[hybrid DFT (HSE06)] double perovskite Ca2FeOsO6 (P21/c), (010) slab, 8.3 Å film (remark: doubtful): electron affinity = 4.5 eV
[r2SCAN+D4] monoclinic LiTlCl4 (C2/m), freestanding sheet, 1 layer: computed band gap E_g = 2.8 eV
[DFT (PBEsol)] monoclinic Fe3Co4Pt3Ni2 (Pm): D(E) averaged from about 0.4 eV below to about 0.4 eV above E_F = 1.051 states/eV per atom, electron spin polarization in an energy window around E_F = -40.20 %, largest atomic spin magnetic moment = 2.801 Bohr magnetons
[HSE03] Ta2Fe3Co, (10-10) film, about 12 Å thick (on the ordered crystal's own axes), with Ru for the outermost Fe: D(E) averaged from about 0.2 eV below to about 0.2 eV above E_F = 0.670 states/eV per atom, electron spin polarization in an energy window around E_F = 19.42 %, largest atomic spin magnetic moment = 3.067 Bohr magnetons
[DFT (PBEsol)] K2Li2PbO4 (C2/m), neutral K vacancy, 27-atom cell, from the pure elements: ΔE_f = 3.4 eV
[BEEF-vdW] α-Sn (Fd-3m), Cr substituting for Sn, 1 in 32: D(E) averaged from about 0.4 eV below to about 0.4 eV above E_F = 0.213 states/eV per atom, largest atomic spin magnetic moment = 3.475 Bohr magnetons
[DFT (PBEsol)] trigonal MgPbSnSe3 (P3m1): computed electronic gap between occupied and empty levels = 0.065 eV
[DFT (r2SCAN)] BaCa4Te5 (C2/m), neutral Te vacancy (next to 6 Ca), 30-atom cell, from the pure elements (remark: doubtful): ΔE_f = 4.7 eV
[hybrid DFT (HSE06)] TlSe-type InGaTe2 (I4/mcm): computed largest energy gap near the Fermi level = 0.209 eV, computed electronic gap between occupied and empty levels = 0.209 eV
[DFT (r2SCAN)] open-framework elemental silicon (Si24): lattice constant a = 3.832 angstrom, lattice parameter b = 10.72 angstrom, length of lattice vector c = 12.69 angstrom; vs observed: a = 3.815, b = 10.684, c = 12.628 Å (single crystal, 100 K, single-crystal X-ray diffraction, on the paper's own axes)
[DFT-LDA] A15 V3Co, Bi_V defect, 1 in 24 (remark: doubtful: it includes the strain energy of another functional's geometry): substitution energy E_sub = 2.1 eV
[DFT (PBEsol)] hexagonal Sr3BSbO3 (P63/mmc), P_Sb defect, 1 in 6: substitution energy E_sub = 0.2 eV